First-principles data

crystal  space group  case  functional  remark  theoretical smallest direct gap [eV]  measured
In2SeS  R3m  sheet, 1 layer  HSE06@PBE  -  2.588  -
Ga2AlAs2Sb  P3m1, #156  -  r²SCAN  -  0.269  -
SC16 AlAs  -  -  HSE06@PBE  -  0.994  AlAs (cubic, F-43m): smallest direct gap = 2.95 eV
thortveitite-type Mg2As2O7  C2/m, #12  (110) surface plane, 15.5 Å film  HSE06@PBE  doubtful: the cells may differ in a second way, such as a distortion that only some of them made, so their differences needn't come from the stated change  5.040  -
Hg3AsSe4I  P63mc, #186  ultrathin sheet, 1 layer  HSE06@PBE  -  2.641  -
ordered Ga0.25Al0.75N  R-3m, #166  (11-20) surface plane, 5.8 Å film  PBE  -  0.269  Ga0.25Al0.75N (alloy, P63mc): band gap = 5.2 eV (film, doped, 295 K, photoluminescence)
ordered AlAs0.5Sb0.5  R3m, #160  (11-20) surface plane, 6.3 Å film  SCAN  -  0.202  -
alpha-quartz SiO2  -  (0001) surface plane, 5.5 Å film  HSE06@PBE  -  5.392  bulk SiO2 (P42/mnm): optical gap = 8.75 eV (single crystal, 290 K, optical absorption threshold)
InGa2Al2As5  R3m, #160  (11-20) surface plane, 8.2 Å film  r²SCAN  -  1.612  -
W2S3Se  Pm  -  HSE06@PBE  -  1.835  -
zincblende CdTe  -  -  HSE06@PBE  -  1.459  band gap = 1.5 eV (bulk)
Pb2TeS  R-3m  (11-20) surface, 8.7 Å film  HSE06  -  1.843  -
NaLiY2Se4  C2/m, #12  -  HSE06@PBE  -  2.821  -
ordered In0.25Ga0.75P  Cm, #8  (010) surface plane, 3.9 Å film  PBE0@PBE  -  3.484  -
Cu2InAlO4  P-3m1, #164  -  HSEsol  -  3.099  -
K2Pb2PSb  P3m1, #156  (11-20) surface plane, 6.7 Å film  HSE06@PBE  -  0.801  -